Computed values

At the AM05 level, Rh$_{2}$CoPb (I4/mmm) shows a magnetic moment of 0.56 μB/atom.
According to r2SCAN+D3(BJ), TaVS$_{2}$Se$_{2}$ (R3m) (on the lattice of TaMoS2Se2) has a magnetic moment of 0.17 μB/atom.
At the HSE06+D3(BJ) level, C$_{10}$H$_{8}$Cl$_{2}$CuI$_{2}$N$_{2}$ (P-1) (+1.5% uniaxial strain along [100], other dimensions held) shows a magnetic moment of 0.04 μB/atom.
At the HSE06 hybrid DFT level, Ti3FePdNi3 (P4mm) shows a magnetic moment of 0.88 μB/atom.
At the DFT-LDA level, L12 FePd$_{3}$ (spins alternating (111) planes) shows a magnetic moment of 0.00 μB/atom. When FePd3 (Cu3Au type, Pm-3m) is measured, the saturation moment per atom is 1 μB (approximate value).
According to DFT (PBEsol), Fe$_{7}$Pb$_{7}$F$_{34}$ (C2/m) (remark: not the ground state) has a magnetic moment of 0.71 μB/atom.
At the SCAN+rVV10 level, CoAg$_{4}$Cu$_{3}$ (P3m1) shows a magnetic moment of 0.22 μB/atom.
At the DFT-LDA level, SrMnSO$_{6}$ (P312) shows a magnetic moment of 0.33 μB/atom.
According to HSE06 hybrid DFT, Fe$_{3}$Co$_{2}$PdNi$_{6}$ (Pmm2) has a magnetic moment of 1.53 μB/atom.
At the DFT-LDA level, TiCr$_{2}$S$_{6}$ (C2/m) (+1.5% uniaxial strain along [010], other dimensions held) shows a magnetic moment of 0.49 μB/atom.
According to rMS-RPBEl, BaMn2PAs (I4mm) has a magnetic moment of 0.72 μB/atom.
According to r2SCAN-L, ScCoC (P4$_{2}$/mmc) (spins alternating (001) planes) (remark: doubtful) has a magnetic moment of 0.00 μB/atom.
According to HSE06 hybrid DFT, Co5In2Ni (R3m) (+1% biaxial strain in the (10-10) plane) has a magnetic moment of 1.34 μB/atom.
According to rVV10, C$_{12}$H$_{20}$CoN$_{2}$O$_{12}$ (C2/m) (at 1 GPa) has a magnetic moment of 0.06 μB/atom.
According to r2SCAN meta-GGA, Rb$_{2}$MoOCl$_{5}$ (I4mm) (+1% biaxial strain in the (110) plane) has a magnetic moment of 0.11 μB/atom.
According to DFT-LDA, HfFe$_{4}$Al$_{8}$ (I4/mmm) (at 10 GPa) has a magnetic moment of 0.30 μB/atom.
According to r2SCAN-L, CoNi$_{4}$ (R-3m) (+1.2% uniaxial strain along [0001]) has a magnetic moment of 0.86 μB/atom.
At the DFT (PBEsol) level, ZrV$_{2}$SiC$_{4}$ (P3m1) (on the lattice of ZrMo2SiC4) shows a magnetic moment of 0.05 μB/atom.
At the PBEsol+SOC level, Mo$_{2}$Ag$_{2}$CoAl$_{3}$ (P4mm) shows a magnetic moment of 0.26 μB/atom.
According to r2SCAN meta-GGA, BaSrMnO$_{4}$ (I4mm) has a magnetic moment of 0.00 μB/atom.
According to DFT (PBEsol), Fe2CoPdNi4 (P4/mmm) has a magnetic moment of 1.27 μB/atom.
According to DFT (PBEsol), Mn$_{2}$CoSi$_{3}$ (Cmmm) (+3% uniaxial strain along [100]) has a magnetic moment of 0.00 μB/atom.
At the DFT-LDA level, Pd$_{5}$Ni (P-62m) shows a magnetic moment of 0.32 μB/atom.
According to DFT (PBEsol), MgCo$_{2}$ (Fd-3m) has a magnetic moment of 0.95 μB/atom.
At the r2SCAN meta-GGA level, RuGe3O8 (Immm) shows a magnetic moment of 0.17 μB/atom.
According to MS0, V$_{5}$S$_{4}$Se$_{6}$ (P3m1) (on the lattice of Sn5S4Se6) has a magnetic moment of 0.39 μB/atom.
At the GAM level, AgNiI$_{4}$ (C2) (+1.5% shear strain between [010] and [100]) shows a magnetic moment of 0.00 μB/atom.
At the r2SCAN meta-GGA level, MnFe$_{2}$Pt$_{2}$Ni (P4/mmm) (remark: not the ground state) shows a magnetic moment of 1.95 μB/atom.
At the HISS level, CoPt$_{3}$ (I4/mmm) shows a magnetic moment of 0.94 μB/atom. When Co0.25Pt0.75 (Pm-3m) is measured, the saturation moment per atom is 0.61 μB.
According to DFT (PBEsol), ScFeAl2 (Cmcm) (spins alternating (100) planes) has a magnetic moment of 0.00 μB/atom.
According to rev-vdW-DF2, Pu$_{4}$As$_{3}$P (Pm-3m) has a magnetic moment of 2.49 μB/atom.
At the DFT (PBEsol) level, MnNi$_{2}$ (C2/m) (+1.5% uniaxial strain along [010]) shows a magnetic moment of 0.00 μB/atom.